Simulation summary

Calculations on Zn2PN3 [Cmc21] (-1% uniaxial strain along [100]) with r2SCAN+D3(BJ) yield a mean electronic dielectric constant ε_∞ of 5.018 and a long-wavelength refractive index n_∞ averaged over polarisation directions of 2.240.
With r2SCAN+rVV10, we obtain for Sn3TeSe5 [R3] (+1.5% biaxial strain in the (0001) plane, other dimensions held) a calculated direct band gap of 0.762 eV.
With optB88-vdW, we obtain for SnPbGe2CSi3 [Pm] a ΔE_f of 0.37 eV atom⁻¹.
With PBEsol, we obtain for Ag3AlIn2Te6 [C2] (remark: without LO-TO splitting) a highest Γ-point phonon frequency of 305 1/cm.
Calculations on ordered In0.25Ga0.75As [Amm2] with r2SCAN yield a highest zone-center phonon frequency of the computed cell of 271.2 1/cm and an excess enthalpy over a mechanical mixture of P42/mnm InAs and P42/mnm GaAs of 20.23 meV/atom.
Calculations on TiVN [P4/nmm] with r2SCAN yield an intrinsic resistivity at 300 K of 16.2 μΩ·cm.
With TM, we obtain for Mo2IrSi3 [P4/mmm] a ΔE_f of -0.38 eV atom⁻¹.
With PET-MAD-S 1.6 (machine-learned potential), we obtain for ZnHg2Te3 [I-4m2] a ΔE_f of -0.33 eV atom⁻¹.
Calculations on NaNbSe3 [R-3] with SOGGA11 yield a calculated direct band gap of 1.203 eV.
With PBEsol, we obtain for RbSnScF6 [P1] a transverse elastic wave velocity in the polycrystal of 1.445 km/s and an elastic-constant Debye temperature T_D of 184.1 K.
With r2SCAN, we obtain for bct silicon [I4/mmm] (at 2 GPa) an atomic volume of 20.8 Å^3/atom. As measured, Si (Fd-3m) at ambient pressure has a volume of 20.02 Å³/atom (diffraction).
With LDA+SOC, we obtain for Fr2NaAlF6 [Fm-3m] a ΔE_f of -3.33 eV atom⁻¹.